Q: What does DFT (PBE) give for ErNi9Ge2 (space group I41/amd)?
A: The a-axis lattice constant is 9.853 Å and the cell parameter along the c axis is 6.246 Å.

Task: estimate the r2SCAN meta-GGA result for trigonal SnGe₂Si₅ (space group P3m1) ((0001) in-plane biaxial strain of +1.6%).
Answer: a-axis lattice constant 4.029 Å, cell parameter along the c axis 13.04 Å, mass density 3.662 g/cm³, average distance from each atom to its closest neighbor 2.417 Å, shortest center-to-vertex distance in the Ge coordination polyhedron 2.439 Å and longest Ge bond length in the first coordination shell 2.550 Å

Q: What does DFT (PBEsol) give for Zn2STe (space group P3m1)?
A: The a-axis lattice constant is 4.038 Å, the cell parameter along the c axis is 6.646 Å, the mass density is 5.139 g/cm³ and the average distance from each atom to its closest neighbor is 2.402 Å.

Q: What does DFT (PBE) give for MnP-type PtGe (uniaxial strain ∥ [010]: +2%)?
A: The a-axis lattice constant is 5.784 Å, the length of lattice vector b is 3.818 Å, the cell parameter along the c axis is 6.144 Å, the mass density is 13.11 g/cm³, the average distance from each atom to its closest neighbor is 2.509 Å and the shortest center-to-vertex distance in the Pt coordination polyhedron is 2.509 Å.
As measured, PtGe (Pnma) has a = 5.732, b = 3.701, c = 6.088 Å (diffraction, on the paper's own axes).

Q: What does r2SCAN meta-GGA give for tetragonal Hf₃ZrO₈ (space group P4̄m2)?
A: The a-axis lattice constant is 3.571 Å, the cell parameter along the c axis is 10.38 Å, the mass density is 9.471 g/cm³, the average distance from each atom to its closest neighbor is 2.057 Å, the shortest center-to-vertex distance in the O coordination polyhedron is 2.054 Å and the longest O bond length in the first coordination shell is 2.067 Å.

Task: estimate the DFT (PBEsol) result for Ti3ZrSi4 (space group Pmmm) (+1.6% biaxial strain in the (010) plane).
Answer: a-axis lattice constant 3.746 Å, length of lattice vector b 4.161 Å, cell parameter along the c axis 7.763 Å, mass density 4.764 g/cm³, average distance from each atom to its closest neighbor 2.674 Å and shortest center-to-vertex distance in the Si coordination polyhedron 2.645 Å

Q: What does r2SCAN meta-GGA give for TlBiS2 (space group R-3m)?
A: The a-axis lattice constant is 4.120 Å, the cell parameter along the c axis is 22.26 Å, the mass density is 7.269 g/cm³ and the average distance from each atom to its closest neighbor is 2.936 Å.
In the lab, TlBiS2 (R-3m) shows a = 4.15 Å (rhombohedral, hexagonal axes).

Task: estimate the DFT (PBEsol) result for hexagonal LaRu₃Si₂ (space group P6/mmm).
Answer: a-axis lattice constant 5.609 Å, cell parameter along the c axis 3.593 Å, mass density 8.451 g/cm³, average distance from each atom to its closest neighbor 2.555 Å, shortest center-to-vertex distance in the Ru coordination polyhedron 2.419 Å and longest Ru bond length in the first coordination shell 2.419 Å
In the lab, LaRu3Si2 (P6/mmm) shows a = 5.676, c = 3.558 Å (powder XRD at room temperature).

Task: estimate the DFT (PBE) result for YAlTaNbO8 (space group P2) (-1% uniaxial strain along [010]).
Answer: a-axis lattice constant 4.846 Å, length of lattice vector b 5.673 Å, cell parameter along the c axis 5.112 Å, mass density 6.119 g/cm³, average distance from each atom to its closest neighbor 1.941 Å and shortest center-to-vertex distance in the Y coordination polyhedron 2.169 Å

Q: What does DFT (PBEsol) give for orthorhombic KLaTi₂O₆ (space group Amm2)?
A: The a-axis lattice constant is 7.804 Å, the length of lattice vector b is 5.497 Å, the cell parameter along the c axis is 5.497 Å, the mass density is 5.208 g/cm³ and the average distance from each atom to its closest neighbor is 2.086 Å.

Task: estimate the rev-vdW-DF2 result for trigonal WHf₃Se₂Te₆ (space group P3m1).
Answer: a-axis lattice constant 3.727 Å, cell parameter along the c axis 27.61 Å, mass density 8.212 g/cm³ and average distance from each atom to its closest neighbor 2.793 Å

Task: estimate the r2SCAN meta-GGA result for trigonal Hf₂MoN₃ (space group P3̄m1) ((0001) in-plane biaxial strain of +2.4%).
Answer: a-axis lattice constant 3.275 Å, cell parameter along the c axis 7.315 Å, mass density 12.10 g/cm³, average distance from each atom to its closest neighbor 2.212 Å, shortest center-to-vertex distance in the N coordination polyhedron 2.172 Å and longest N bond length in the first coordination shell 2.326 Å

Task: estimate the DFT (PBEsol) result for rhombohedral ScIn₂AlO₆ (space group R3) ((0001) in-plane biaxial strain of +1.2%).
Answer: a-axis lattice constant 5.339 Å, cell parameter along the c axis 13.91 Å, mass density 5.769 g/cm³, average distance from each atom to its closest neighbor 2.001 Å, shortest center-to-vertex distance in the In coordination polyhedron 2.112 Å and longest In bond length in the first coordination shell 2.286 Å

Task: estimate the PBE+U result for hexagonal SrInCoO₄ (space group P6̄).
Answer: a-axis lattice constant 9.636 Å and cell parameter along the c axis 3.327 Å

Task: estimate the DFT (PBE) result for delta′-NbN (space group P6₃/mmc) (P63/mmc before relaxation).
Answer: a-axis lattice constant 2.983 Å, cell parameter along the c axis 5.570 Å, mass density 8.272 g/cm³, average distance from each atom to its closest neighbor 2.215 Å and closest interatomic contact involving niobium 2.215 Å
When it is measured, a = 2.968, c = 5.548 Å (hexagonal). When NbN (NaCl type, Fm-3m) is measured, the density is 8.4 g/cm³.

Q: What does DFT (PBEsol) give for rhombohedral In₇P₆As (space group R3m) ((0001) in-plane biaxial strain of -0.8%)?
A: The a-axis lattice constant is 4.145 Å, the cell parameter along the c axis is 71.99 Å, the mass density is 4.951 g/cm³, the average distance from each atom to its closest neighbor is 2.544 Å, the shortest center-to-vertex distance in the P coordination polyhedron is 2.540 Å and the longest P bond length in the first coordination shell is 2.546 Å.

Task: estimate the PBE+U result for trigonal LiAgCrF₆ (space group P3̄1c).
Answer: a-axis lattice constant 5.462 Å and cell parameter along the c axis 8.892 Å

Q: What does DFT (PBE) give for Sr2RuNbO6 (space group I4/m) (+1.5% biaxial strain in the (001) plane)?
A: The a-axis lattice constant is 5.731 Å, the cell parameter along the c axis is 7.966 Å, the mass density is 5.905 g/cm³, the average distance from each atom to its closest neighbor is 2.141 Å, the shortest center-to-vertex distance in the Ru coordination polyhedron is 2.008 Å and the longest Ru bond length in the first coordination shell is 2.056 Å.

Task: estimate the DFT (PBEsol) result for rhombohedral InGa₃Al₂N₆ (space group R3).
Answer: a-axis lattice constant 5.572 Å, cell parameter along the c axis 15.60 Å, mass density 5.486 g/cm³, average distance from each atom to its closest neighbor 1.930 Å, shortest center-to-vertex distance in the Ga coordination polyhedron 1.940 Å and longest Ga bond length in the first coordination shell 1.988 Å

Q: What does DFT (PBEsol) give for BaMgBiCl (space group P4/nmm) (at 1.5 GPa)?
A: The a-axis lattice constant is 5.532 Å, the cell parameter along the c axis is 8.784 Å, the mass density is 5.017 g/cm³, the average distance from each atom to its closest neighbor is 2.694 Å, the shortest center-to-vertex distance in the Ba coordination polyhedron is 3.015 Å and the longest Ba bond length in the first coordination shell is 3.597 Å.

Q: What does DFT (PBE) give for monoclinic Ni₄GeSi₃ (space group Pm)?
A: The a-axis lattice constant is 5.208 Å, the length of lattice vector b is 3.415 Å, the cell parameter along the c axis is 5.675 Å, the mass density is 6.444 g/cm³, the average distance from each atom to its closest neighbor is 2.303 Å and the interaxial angle β in the conventional cell is 90.04 deg.

Q: What does DFT (PBEsol) give for orthorhombic HfSiO₄ (space group Fmmm)?
A: The a-axis lattice constant is 5.567 Å, the length of lattice vector b is 13.53 Å, the cell parameter along the c axis is 14.96 Å, the mass density is 3.190 g/cm³, the average distance from each atom to its closest neighbor is 1.721 Å and the shortest center-to-vertex distance in the Hf coordination polyhedron is 1.904 Å.
Experiment gives HfSiO4 (hafnon, zircon type, I41/amd) a density of 7 g/cm³.

Q: What does DFT (PBEsol) give for monoclinic K₄CuAgP₂ (space group C2/m) ((100) in-plane biaxial strain of +1.5%)?
A: The a-axis lattice constant is 7.410 Å, the length of lattice vector b is 9.903 Å, the cell parameter along the c axis is 5.852 Å, the mass density is 3.015 g/cm³, the average distance from each atom to its closest neighbor is 2.816 Å and the shortest center-to-vertex distance in the K coordination polyhedron is 3.354 Å.

Q: What does DFT (PBE) give for rhombohedral Ta₈C₅ (space group R3̄m) (uniaxial strain ∥ [0001]: +3%)?
A: The a-axis lattice constant is 6.200 Å, the cell parameter along the c axis is 15.71 Å, the mass density is 14.36 g/cm³, the average distance from each atom to its closest neighbor is 2.198 Å, the shortest center-to-vertex distance in the C coordination polyhedron is 2.193 Å and the longest C bond length in the first coordination shell is 2.220 Å.